First-principles data

## MgCdZnO3 (P3m1)
DFT (PBEsol) results
average volume per atom: 13.2 Å³ per atom

## Sc2CuS3Se (P-6m2, no. 187), [11-20] axis strained uniaxially by +1.5%
PBE+D3(BJ) results
average volume per atom: 21.0 Å³ per atom

## FeNi5 (P-3m1, no. 164), external pressure of 4 GPa
DFT (PBE) results
ΔV/V: -1.954 %

## tetragonal PTO (P4mm, no. 99), +2% (110) biaxial strain
MACE-MPA-0 (machine-learned potential) results
average volume per atom: 14.9 Å³ per atom
expt.: unstrained PbTiO3 (P4mm): volume = 12.66 Å³/atom (90 K, diffraction)

## Sr2RuO2S2 (Imm2, no. 44)
SevenNet-l3i5 (machine-learned potential) results
enthalpy of formation: -1.51 eV per atom

## Sb2Te2Se, sheet, +1% biaxial strain in its plane
HSE06@PBE results
calculated direct gap E_g,dir: 1.329 eV

## MgCd5S6 (P31m, no. 157)
GLLB-SC results
calculated electronic band gap: 2.93 eV

## Sr2TaSnO6 (Fm-3m, no. 225)
DFT (PBE) results
average volume per atom: 14.7 Å³ per atom

## HfTaTi2O8 (Cmmm, no. 65)
TPSS results
largest on-site spin moment: 0.416 Bohr magnetons

## InGaO3 (P63/mmc)
DFT (PBE) results
mass density: 6.429 g/cm3
average nearest-neighbor distance: 2.017 Å
lattice constant a: 3.369 Å
unit cell dimension c: 12.22 Å
avg. NN distance at the Ga site (5 neighbors): 1.963 Å
expt.: a = 3.31, c = 12.039 Å (diffraction)

## MgHgZn2O4 (P3m1, no. 156)
DFT-LDA results
average volume per atom: 12.5 Å³ per atom

## Ge2BiSbTe5 (P3m1, no. 156)
rev-vdW-DF2 results
mass density: 6.704 g/cm3
average nearest-neighbor distance: 3.018 Å
lattice constant a: 4.303 Å
unit cell dimension c: 17.21 Å
avg. NN distance at the Bi site (6 neighbors): 3.166 Å